DFT results

compound & symmetry & case & functional & remark & result & experimental value \\
\hline
hexagonal gallium mononitride & - & (0001) plane strained biaxially by +3.6%, remaining dimensions unchanged & GFN1-xTB (tight binding) & without LO-TO splitting & highest-frequency Γ mode without LO–TO splitting 433 cm^-1 & unstrained GaN (P63mc): highest zone-centre phonon = 692 cm⁻¹ (300 K, inelastic x-ray scattering) \\
HfNbB$_{4}$ & P6/mmm, hexagonal & - & DFT-LDA & - & V/N 9 Å^3/atom & - \\